First-principles data

1. rhombohedral Li₂TaVO₆ (space group R-3), lattice parameters set to Li₂TaAsO₆ values: r²SCANh calculated minimum vertical band gap 2.504 eV
2. WSSe (space group R3m), at 3 GPa: GFN1-xTB (tight binding) calculated bandgap energy 1.32 eV; vs measured: WSSe (R3m): optical gap = 1.77 eV (film, 1 layer, 295 K, micro-photoluminescence peak)
3. trigonal Mg₃Zn₅O₈ (space group P3m1), under +3% shear between [11-20] and [0001]: GLLB-SC calculated minimum vertical band gap 3.217 eV
4. dolomite (CaMgC₂O₆), under biaxial strain of -3.6% in the (0001) plane: PBEsol (remark: without LO-TO splitting) highest optical phonon frequency at Γ 1466 1/cm; vs measured: unstrained CaMgC2O6 (R-3): highest zone-centre phonon = 1441 cm⁻¹ (295 K, Raman)
5. fluorite-type SnO2 (space group Fm-3m), on the lattice of ZrO2: PBE (remark: without LO-TO splitting) highest optical phonon frequency at Γ 520 1/cm; vs measured: unstrained SnO2 (rutile, P42/mnm): highest zone-centre phonon = 776 cm⁻¹ (B2g Raman)
6. rhombohedral Sc₃InAlN₅ (space group R3m), -2% uniaxial deformation along [1-100]: PBE volume 11.1 Å^3/atom
7. SiGeAs2O (space group P21): rSCAN conduction-band effective mass 0.37 m_0
8. monoclinic CsLiH₄SO₅ (space group Cm), under biaxial strain of -3% in the (001) plane: PBE conduction-band effective mass 1.14 m_0
9. monoclinic Sr₂Pd₂In (space group C2/c), +0.8% uniaxial deformation along [001]: r2SCAN lattice parameter a 10.43 Å, unit cell dimension b 6.035 Å, lattice parameter c 8.424 Å, D_calc 6.487 g cm⁻³, average nearest-neighbour interatomic distance 2.940 Å, shortest Sr–X distance (X in the first shell) 3.204 Å; vs measured: Sr2Pd2In (C2/c): a = 10.487, b = 6.035, c = 8.306 Å (Crystal structure determination, on the paper's own axes)
10. monoclinic Ge₂Sb₂Se₅ (space group Cm), under biaxial strain of +0.8% in the (010) plane: MACE-MPA-0 (machine-learned potential) volume 28.6 Å^3/atom
11. trigonal BiTaC₂ (space group P3m1): PBE+D3(BJ) D_calc 9.896 g cm⁻³, average nearest-neighbour interatomic distance 2.171 Å, lattice parameter a 3.588 Å, lattice parameter c 18.70 Å, average first-shell bond length around the Ta site 2.116 Å
12. trigonal ZnSiN₂ (space group P3m1): PBEsol lattice parameter a 3.047 Å, lattice parameter c 5.205 Å, D_calc 4.821 g cm⁻³, average nearest-neighbour interatomic distance 1.783 Å
13. TiMoSe₂Te₂, 2D sheet: r2SCAN (remark: doubtful: it includes the strain energy of another functional's geometry) E_f -0.65 eV/atom
14. trigonal In₄SeS₃ (space group P-3m1), P-3m1-ordered, unlike-pair fraction 17%: r²SCAN+D3(BJ) conduction-band effective mass 0.17 m_0
15. tetragonal K₂PbSnBr₆ (space group P4/mmm): B3LYP calculated bandgap energy 1.89 eV
16. trigonal Al₃NP₂ (space group P3m1), under biaxial strain of +1.5% in the (0001) plane: PBE lattice parameter a 3.689 Å, lattice parameter c 8.949 Å, D_calc 2.470 g cm⁻³, average nearest-neighbour interatomic distance 2.156 Å, shortest P–X distance (X in the first shell) 2.311 Å, longest P bond length in the first coordination shell 2.366 Å
17. monoclinic TaMo₅N₆ (space group C2/m), (001) biaxial strain, ε_∥ = +3%, ε_⊥ = 0: LDA average nearest-neighbour interatomic distance 2.178 Å, shortest N–X distance (X in the first shell) 2.166 Å, longest N bond length in the first coordination shell 2.234 Å
18. TaCrCN (space group Pmm2), at 4 GPa: PBE (remark: doubtful) DOS within ~0.2 eV of E_F 0.188 states/eV per atom, avg. Fermi velocity v_F 2.836 10⁵ m/s
19. L12 Fe3Ni (space group Pm-3m): r²SCAN+rVV10 (remark: doubtful) avg. Fermi velocity v_F 3.041 10⁵ m/s
20. zinc-blende SiGe (space group F-43m), +1.6% biaxial strain in the (001) plane, other dimensions held: PET-MAD-S 1.6 (machine-learned potential) strain energy 6.089 meV per atom, average in-plane stress (tensile positive) 2.721 GPa
21. Mn2NiAgAl4 (space group Pmmm): LDA DOS within ~0.2 eV of E_F 0.482 states/eV per atom, electron spin polarization in an energy window around E_F -7.98 %, maximum site-projected spin moment 2.540 μ_B
22. Ag2Co2AlGaO6 (space group Pmm2), no spin: PBEsol DOS within ~0.4 eV of E_F 0.512 states/eV per atom
23. HfSnSe₂S₂, 2D sheet, uniaxially strained in-plane by -1.6%, normal to a shortest lattice vector: HSE06 calculated bandgap energy 0.30 eV
24. Tb2CoGa8 (space group P4/mmm): PBE lattice parameter a 4.249 Å, lattice parameter c 11.16 Å; vs measured: a = 4.243, c = 11.043 Å (tetragonal Ho2CoGa8 type, powder XRD)
25. tetragonal Sr₂ZrTiO₆ (space group I4/m), under biaxial strain of +0.75% in the (001) plane: MACE-MPA-0 (machine-learned potential) volume 13.5 Å^3/atom
26. orthorhombic MnPBr (space group Pca2₁), collinear AFM, moments changing sign from one (001) plane to the next: PBE volume 17.7 Å^3/atom
27. trigonal MgZnO₂ (space group P3m1), under biaxial strain of -2% in the (10-10) plane: PBE+D3 (remark: doubtful) directional harmonic mean hole mass ⟨1/m_h*⟩⁻¹ 0.767 m_0
28. AlOCl, 2D sheet: r2SCAN ionisation energy 8.24 eV
29. GaAl2P3 (space group P3m1): PBE bulk modulus K 81 GPa
30. rhombohedral Mg₂Cd₂Zn₃Se₇ (space group R3m): PBE conduction-band effective mass 0.10 m_0
31. Ga2AlSbAs2 (space group P3m1): WC E_f -0.24 eV/atom
32. TaMoS₄, 2D sheet, isotropic in-plane strain of -1.6%: PBEsol work function φ 5.97 eV